Computed values

Zn8Ni4Sr (I4/mmm)
functional: r2SCAN
resistivity times mean free path along worst axis: 18.8 ×10⁻¹⁶ Ω m²

Sc5HfIn6 (Immm)
functional: r2SCAN
field gradient Vzz (Hf): 4.80 ×10²¹ V/m²
field gradient's asymmetry (Hf): 0.34
quadrupole coupling size (Hf): 392 MHz
highest NQR line (Hf): 82.9 MHz

C25H24AgN8O3P (P1)
functional: r²SCAN+rVV10 shifted to the HSE06 gap
refractive index at long wavelengths: 1.76
electronic permittivity: 3.08
refractive index at 589 nm: 1.80
birefringence at long wavelengths: 0.083
birefringence at 589 nm: 0.087
Abbe number: 26

C6H7Br4NTi (P21/c)
functional: r²SCAN+rVV10
volume: 14.9 Å³ per atom
experiment: volume 15.21 Å³/atom (173 K, diffraction)

Mn3WB4 (Pm)
functional: r2SCAN
magnetic moment: 0.90 μB per atom

PuLiRb2Br6 (P21/c)
functional: r²SCAN+U
field gradient Vzz (Rb): 1.20 ×10²¹ V/m²
field gradient's asymmetry (Rb): 0.86
quadrupole coupling size (Rb): 3.86 MHz
highest NQR line (Rb): 2.15 MHz
field gradient Vzz (Li): -0.019 ×10²¹ V/m²
field gradient's asymmetry (Li): 0.37

Ba3CaPb2O6 (P-3m1)
functional: r2SCAN
field gradient Vzz (O): 4.98 ×10²¹ V/m²
field gradient's asymmetry (O): 0.50
quadrupole coupling size (O): 3.08 MHz
highest NQR line (O): 0.885 MHz

VNb5Sb2 (P-4m2), 121Sb Mössbauer parameters
functional: r2SCAN
isomer shift against InSb (Sb): 3.32 mm/s
quadrupole coupling (Sb): -1.22 mm/s
field gradient Vzz (Sb): 2.78 ×10²¹ V/m²
field gradient's asymmetry (Sb): 0.17

Pt4Sr3Si2 (C2/m)
functional: r2SCAN
formation energy: -1.00 eV per atom

RhPd2Bi4 (C2/m)
functional: r2SCAN
permittivity at 633 nm (ε1): -12
permittivity at 633 nm (ε2): 20

Ra2CmF8 (C2/m)
functional: r2SCAN
distance to the next valence band of its spin: 0.09 eV
distance to the valence top of the other spin: 0.33 eV

GaPdLi (P-3m1)
functional: r2SCAN
colour CIELAB (L*): 83
colour CIELAB (a*): 6
colour CIELAB (b*): 12
colour CIELAB (C*): 14